DFT results

Formula & Symmetry & Case & Functional & Remark & Calculated smallest direct gap [eV] & experiment \\
\hline
W$_{3}$MoSe$_{6}$Te$_{2}$ & P3m1 & (0001) biaxial strain, ε = -1.5% & HSE06@PBE & - & 1.804 & - \\
AgCuAs2S2 & #31 & +1% equibiaxial strain in (001) & r2SCAN & doubtful: the gap is so narrow that the bands may be crossed or inverted & 0.183 & - \\
BiNbO4 & Cmmm & - & LAK & - & 1.778 & BiNbO4 (P-1): band gap = 3.36 eV (powder, diffuse reflectance) \\
KYS$_{2}$ & R$\bar{3}$m & - & HSE06@PBE & - & 4.177 & - \\
SnGeSeTe & Pmn21 & - & HSE06@PBE & - & 0.882 & - \\
BaCdPF & P4/nmm & - & optB88-vdW & - & 1.245 & - \\
BaPb$_{3}$Al$_{2}$Nb$_{2}$O$_{12}$ & I4mm & - & r2SCAN & - & 1.426 & - \\
strontium hydride (SrH$_{2}$) & Fm$\bar{3}$m & - & GW (G0W0 from LDA) & - & 4.767 & - \\
ordered AlAs$_{0.5}$Sb$_{0.5}$ & P$\bar{4}$m2 & -2% axial strain in the [110] direction & HSE06 & - & 1.377 & - \\
ordered GaTe$_{0.5}$Se$_{0.5}$ & R3m & - & GW (G0W0 from PBE) & - & 1.121 & GaTe0.5Se0.5 (alloy, monoclinic, C2/m): band gap = 1.8 eV (nanostructure, photoluminescence) \\
InGaAl2S6 & R3 & - & PW91 & - & 1.830 & - \\
Cd$_{3}$SSe$_{2}$ & P3m1 & - & GW (G0W0 from LDA) & - & 1.000 & - \\